DFT results

SG4 run on hexagonal BaAs in P6̄m2, no. 187 finished: volume = 34.7 Å³/atom
HSE06 run on monoclinic V₄Ni in C2/m, no. 12, cell parameters taken from V₄Rh finished: density of states within about 0.2 eV of the Fermi level = 0.799 states/eV per atom
HSE06 run on YAgO2 in P63/mmc, at 12 GPa finished: calculated smallest direct gap = 4.297 eV
r2SCAN run on BaSrNi4 in Immm finished: volume = 20.7 Å³/atom
PBEsol run on orthorhombic Zr₃Ti₃Mn₂CoPd₃ in Cmm2, no. 35 (remark: doubtful: it relaxed to a cell whose proportions differ from the given one's by over 8%) finished: density of states within about 0.4 eV of the Fermi level = 0.904 states/eV per atom, shear modulus (Hill average) = 42.86 GPa, Young's modulus (Hill average) = 118.5 GPa, highest zone-centre vibration of the computed cell = 287.3 cm⁻¹, energy of mixing from ZrTiCoPd and ZrTiMnPd in the P4mm structure = 8.617 meV/atom, Poisson's ratio (Hill average) = 0.382
PBEsol run on wurtzite CdSe (remark: without LO-TO splitting) finished: highest zone-center phonon frequency = 184 cm-1
TM run on In3SbSeS in Cmcm (remark: doubtful: it includes the strain energy of another functional's geometry) finished: formation energy = -0.33 eV/atom
r2SCAN+SOC run on hexagonal Ti₂NbAlC₂ in P6₃mc, no. 186 finished: density of states within about 0.4 eV of the Fermi level = 0.325 states/eV per atom
PBEsol run on orthorhombic CaCdZn₂S₄ in Amm2, no. 38, ε_[100] = +0.75%, uniaxial finished: calculated smallest direct gap = 1.658 eV
PBE0 run on half-Heusler TiPdGe finished: calculated band gap = 1.64 eV
PBEsol run on orthorhombic Zr₃Pd₄BiAs₃ in I222, no. 23 finished: formation energy = -0.67 eV/atom
PET-OMat-S (machine-learned potential) run on Pd2Si in Immm finished: bulk modulus = 154 GPa
HSE06 run on orthorhombic CaCrOSe in Pmn2₁, no. 31, cell parameters taken from CaCrOS finished: net magnetic moment = 0.00 μB/atom
HSE06 run on monoclinic Cs₂K₃NaH₄F₂ in C2, no. 5, biaxially strained by +1.5% in the (001) plane finished: calculated band gap = 4.17 eV
LDA run on CoC2N2S2 in C2/m, at 2 GPa finished: calculated band gap = 0.00 eV; vs measured: CoC2N2S2 (C2/m) at ambient pressure: band gap 3.2 eV (powder, diffuse reflectance)
PET-OMat-S (machine-learned potential) run on orthorhombic V₃Cu₅ in Amm2, no. 38 finished: volume = 12.5 Å³/atom
PBEsol run on cubic PdGa₂ in Fm3̄m, no. 225 finished: density of states within about 0.2 eV of the Fermi level = 0.370 states/eV per atom, mean Fermi velocity = 10.89 10⁵ m/s, shear modulus (Hill average) = 18.68 GPa, Young's modulus (Hill average) = 53.01 GPa, elastic constant C11 = 125.6 GPa, elastic constant C12 = 100.1 GPa
r2SCAN+D3(BJ) run on monoclinic SbSeCl in C2/m, no. 12, under biaxial strain of +3% in the (100) plane, other dimensions fixed (remark: without LO-TO splitting) finished: highest zone-center phonon frequency = 230 cm-1
HSEsol run on orthorhombic In₂GaP₃ in Cmc2₁, no. 36 finished: calculated band gap = 1.58 eV
r2SCAN run on orthorhombic ZnHg₄SSe₄ in Imm2, no. 44 (remark: without LO-TO splitting) finished: highest zone-center phonon frequency = 251 cm-1
PBEsol run on NbCoSi in P4/nmm finished: formation energy = -0.76 eV/atom
PET-OMat-S+D3(BJ) (machine-learned potential) run on tetragonal Sr₄Sb₂O in I4mm, no. 107, biaxially strained by -1.2% in the (001) plane finished: volume = 29.6 Å³/atom
PBEsol run on monoclinic Cd₂Br₅Cl in C2, no. 5 finished: volume = 35.9 Å³/atom
HSE06 run on tetragonal MgZnS₂ in I4̄2d, no. 122, ε_[110] = +3%, uniaxial finished: mean transverse strain = -1.009 %
MEAM (force field) run on tetragonal PdCu₄ in I4/m, no. 87, ε_[001] = +1.5%, uniaxial (remark: without LO-TO splitting) finished: highest zone-center phonon frequency = 210 cm-1
r2SCAN+D3(BJ)-ATM run on hexagonal BaAuCu in P6̄m2, no. 187 finished: resistivity times mean free path, ρλ (in the basal plane) = 19.25 10⁻¹⁶ Ω m², resistivity times mean free path, ρλ (along c) = 33.13 10⁻¹⁶ Ω m²
r2SCAN run on NiAs-type BaO in P63/mmc, -2.4% uniaxial strain along [1-100] finished: lattice constant a = 3.732 Å, lattice constant c = 6.630 Å, density = 6.249 g/cm³, mean distance to the nearest neighbour = 2.703 Å, shortest distance from Ba to its first shell of neighbours = 2.703 Å, longest distance from Ba to its first shell of neighbours = 2.751 Å; vs measured: unstrained BaO (halite, Fm-3m): density 6.09 g/cm³ (calculated from molar volume)
SOGGA11 run on rhombohedral Mo₂AlC in R3̄m, no. 166 finished: formation energy = -0.24 eV/atom
r2SCAN run on orthorhombic Sr₂Sc₂InGa in Imma, no. 74 finished: mean distance from Ga to its 4 nearest neighbours = 2.819 Å
PET-OMat-S (machine-learned potential) run on orthorhombic YNi₂GeSb in Fmm2, no. 42 finished: highest zone-centre vibration of the computed cell = 259.8 cm⁻¹
HSE06 run on tetragonal IrPtAl₂ in P4/mmm, no. 123 finished: elastic constant C13 = 162.6 GPa, elastic constant C33 = 337.6 GPa, elastic constant C44 = 106.2 GPa, Poisson's ratio (Hill average) = 0.285, longitudinal speed of sound in a polycrystal = 5.399 km/s, transverse speed of sound in a polycrystal = 2.962 km/s
HSE06+D3(BJ) run on monoclinic In₂BiSbS₂ in Cm, no. 8 finished: bulk modulus = 20 GPa